How well do first-principles methods describe Li2C2H2N10·3H2O (P-1)?

Volume. Calculations give 9.1 Å³/atom with r2SCAN+D4 and 9 Å³/atom with r2SCAN+rVV10. In the lab it is 9.37 Å³/atom (100 K, diffraction).